Crystal; Symmetry; System; Theory; Result; experiment
thiospinel MnCr2S4; -; -; SCAN; volume 18.2 Å3/atom; volume 18.45 Å³/atom (diffraction)
B2 CsBr; -; at the r2SCAN+rVV10 geometry; mTASK; computed E_gap 7.75 eV; band gap 7.5 eV (mean value)
Ba2Cu3O4Cl2; No. 139; -; revPBE; spin moment per Cu atom 0.43 Bohr magnetons; ordered moment 0.61 μB (for Cu, the larger of two copper sites' nearly equal moments, at 5 K, by neutron diffraction, on a powder)
AlB2-type UB2; -; -; PBE+D3; E_f -0.61 eV per atom; formation enthalpy -164 kJ/mol (hexagonal)